DFT results

When the (112̄1) face of AlCo₃Ta₂ (P6₃/mmc) is calculated with DFT (r2SCAN), the γ_surf is 2.78 J/m2.

When BiNi₂V (P4/nmm) is calculated with DFT (r2SCAN), the modulus of rigidity (G) is 30 GPa and the Young's modulus E is 78 GPa.

When the (202̄3) face of PbPd₂Sm (P6₃/mmc) is calculated with DFT (r2SCAN), the γ_surf is 1.12 J/m2.

We ran r2SCAN+U on In₅NiO₂₄V₆ (P1̄) (remark: the magnetic order is undecided) and found that its highest magnetic moment on any atom is 1.07 μ_B, its μ0M is 0.02 T and its energy by which FM order is favored over the best competing order is -1 meV per magnetic atom.

We ran r2SCAN+rVV10 on the (213) surface of ZrTiO4 (I-4m2) and found that its γ_surf is 1.23 J/m2.

We ran DFT (r2SCAN) on Tl8Mo3O20(SeO4) (P1) and found that its formation energy from the elements is -1.19 eV per atom.

When Hf2ZrOs4Ir2Al2Si (P-3m1) is calculated with DFT (r2SCAN), the modulus of rigidity (G) is 126 GPa and the Young's modulus E is 323 GPa.

When the (10-11) surface of HfTi2O6 (P-31m) is calculated with DFT (r2SCAN), the ionization energy is 7.59 eV.

When F₂La₂P (P3̄m1) is calculated with DFT (r2SCAN), the magnetic moment per atom is 0.00 μB/atom.

When O₄SrTi₂ (Cmcm) (ion: Cu, by: interstitial, directions: 1) is calculated with HSE06 (on a learned potential's structures, which DFT didn't relax again where its forces were small, with any size correction from that potential's own relaxations, and in HSE06's lattice), the HSE06 migration barrier of interstitial Cu along the lowest-energy path is 2.49 eV.

When Al₄La₃O₁₂Sr (P4/mmm) is calculated with DFT (r2SCAN) (remark: the magnetic order is undecided), the highest magnetic moment on any atom is 0.19 μ_B, the μ0M is 0.05 T, the absolute value of the spin polarization at EF is 61 % and the energy by which FM order is favored over the best competing order is 0.0 meV per magnetic atom.

When scandium aluminate perovskite is calculated with DFT (r2SCAN), the self-trapping energy EST of a hole is 0.44 eV and the STH level depth is 1.77 eV.

We ran r2SCAN+rVV10 on the (201) face of AgCl₄Nd (P4/nbm) and found that its γ_surf is 0.43 J/m2.

Measurements on CuAlCl4 (P-42c) find an optical gap of 4.3 eV (powder, diffuse reflectance edge). We ran hybrid DFT (HSE06) on cuprous aluminum tetrachloride (I4̄) and found that its calculated bandgap is 4.64 eV.

When BaNa₂Pb₂Se₃Te (R3m) is calculated with r2SCAN+rVV10, the V/N is 30.7 Å3/atom.

We ran DFT (r2SCAN) on Hf₂Li₆MgN₈Zr₂ (R3̄m) and found that its ρ_calc is 6.10 g/cm³, its E_hull (compound itself excluded from the hull) is 8 meV atom⁻¹ and its cohesive energy Ec is 5.28 eV per atom.

When B₂BaBiKO₆ (R3̄m) is calculated with r2SCAN+rVV10, the ρ_calc is 5.30 g/cm³ and the cohesive energy Ec is 5.62 eV per atom.

We ran the study of doping limits (r2SCAN, against HSE06's band edges) on bismuth arsenate (C2/c) and found that its p-type Fermi-level pinning energy above the valence-band maximum is 1.63 eV and its E_CBM − E_pin for n-type doping is 1.09 eV.

When As₃BiInLa₃Sm (P4/nmm) is calculated with DFT (r2SCAN), the formation energy from the elements is -1.47 eV per atom.

Experiment gives CuAl2 (I4/mcm) a formation enthalpy of -9.75 kcal/mol (298 K). When copper dialuminide (Fddd) is calculated with DFT (r2SCAN), the formation energy from the elements is -0.15 eV per atom.

We ran DFT (r2SCAN) on Ba₂₂O₃₉Rb₂Si₈ (P2/m) and found that its modulus of rigidity (G) is 37 GPa and its Young's modulus E is 96 GPa.

We ran r2SCAN+rVV10 on KNbS₁₄W₆ (P6̄) and found that its calculated bandgap is 1.81 eV.

When Ba2CuSi3 (P6/mmm) is calculated with r2SCAN+rVV10, the modulus of rigidity (G) is 47 GPa and the Young's modulus E is 112 GPa.

Experiment gives GeO2 (amorphous) a density of 3.64 g/cm³. Experiment gives GeO2 (rutile, P42/mnm) a cohesive energy of 340.9 kcal/mol. When germanium dioxide (I4/m) is calculated with DFT (r2SCAN), the ρ_calc is 5.87 g/cm³, the E_hull (compound itself excluded from the hull) is 35 meV atom⁻¹ and the cohesive energy Ec is 4.97 eV per atom.

When Rh6CdIn5 (Cmmm) is calculated with DFT (r2SCAN), the magnetic moment per atom is 0.00 μB/atom.

We ran DFT (r2SCAN) on MgCdB (P-3m1) and found that its mean specific surface energy of the Wulff polyhedron is 0.89 J/m2, its fraction of the Wulff shape covered by the predominant {hkl} family is 30 %, its equilibrium morphology flatness is 1.46, its elongation of the equilibrium crystal habit is 1, its sphericity Ψ of the equilibrium particle shape is 0.91 and its energy of formation for a particle 5 nanometres in size is 0.012 eV per atom.

We ran r2SCAN, without spin-orbit coupling, at 300 K on Be₂SSe₃Zn₂ (Pmn2₁) and found that its m*_DOS,e is 0.72 mₑ and its hole DOS mass is 0.92 mₑ.

When BaC₉Ta₁₀ (P4/mmm) is calculated with DFT (r2SCAN), the ρ_calc is 11.68 g/cm³, the E_hull (compound itself excluded from the hull) is 142 meV atom⁻¹, the cohesive energy Ec is 8.03 eV per atom and the DOS(EF) is 0.44 per eV per atom.

We ran r2SCAN+rVV10 on O₃TeZr₂ (Pcca) and found that its compression modulus is 74 GPa.

We ran r2SCAN+rVV10 on In₄Pt₃Sn (R3̄m) and found that its magnetic moment per atom is 0.00 μB/atom.

When Th10Bi7 (P-31m) is calculated with r2SCAN+rVV10, the ρ_calc is 11.84 g/cm³, the cohesive energy Ec is 5.44 eV per atom and the DOS(EF) is 0.858 per eV per atom.

We ran RPBE on the (114) face of Hg₇Mg₈Ti (P4/mmm) and found that its E_ads(H) from RPBE is -0.59 eV.